Computed values

formula  space group  system  method  remark  result  lab value
rhombohedral Y3B2  R-3m  in the unit cell of Y3C2  HSEsol  -  theoretical bandgap 0.0 eV  -
Cs2PtH4  I4/mmm  -  DFT-PBEsol  -  C13 11.20 GPa; C33 28.31 GPa; C44 6.35 GPa; Poisson's ratio (Hill) 0.333; vL (polycrystal) 2.080 km/s; transverse wave speed cT in a polycrystalline solid 1.040 km/s  -
trigonal Sc2Te  P-3m1  -  DFT-PBEsol  -  ρ × λ (directional average) 22.38 10⁻¹⁶ Ω m²; in-plane ρλ product 19.91 10⁻¹⁶ Ω m²; ρ × λ parallel to the c axis 29.77 10⁻¹⁶ Ω m²; Poisson's ratio (Hill) 0.314; vL (polycrystal) 4.434 km/s; transverse wave speed cT in a polycrystalline solid 2.308 km/s  -
rhombohedral CoAl4As4Se  R3m  -  PBEsol+SOC  -  magnetic moment 0.3 Bohr magnetons per atom  -
hexagonal CrNi5  P-62m  -  DFT-PBEsol  -  heat of formation 0.0 eV per atom  -
tetragonal Ca3AsIBr2  P4/mmm  -  B1WC  -  theoretical minimum direct energy gap 2.240 eV  -
monoclinic CdP4 (cadmium tetraphosphide)  P21/c  -  HISS  -  theoretical bandgap 1.3 eV  band gap = 0.91 eV
tetragonal Sc2RuGa  P4/mmm  at 1.5 gigapascals  PET-OMat-S (machine-learned potential)  -  lowest q = 0 optical phonon frequency ν_opt (minus sign if imaginary) 132.3 1/cm  -
monoclinic Ca2Sn3As  Cm  -  DFT-r2SCAN  -  D(E) averaged from about 0.4 eV below to about 0.4 eV above EF 0.384 states/eV per atom; Γ-point frequency of the computational cell's topmost phonon branch 213.4 1/cm; mixing energy relative to CaSn2 and CaAs2 in the Cmcm structure -8.776 meV per atom  -
Be2CdZn2S5  R3m  -  SevenNet-l3i5 (machine-learned potential)  without LO-TO splitting  highest optical phonon frequency at Γ 594 1/cm  -
orthorhombic SrPtO3  Imma  under biaxial strain of +2% in the (100) plane  DFT-r2SCAN  -  volume 13 A^3/atom  -
LaBiO2Se  P21/m  +3% uniaxial strain along [001]  DFT-r2SCAN  -  lowest q = 0 optical phonon frequency ν_opt (minus sign if imaginary) 58.88 1/cm; orientationally averaged electronic relative permittivity εr,∞ 6.551; isotropically averaged refractive index n(λ → ∞) 2.560  -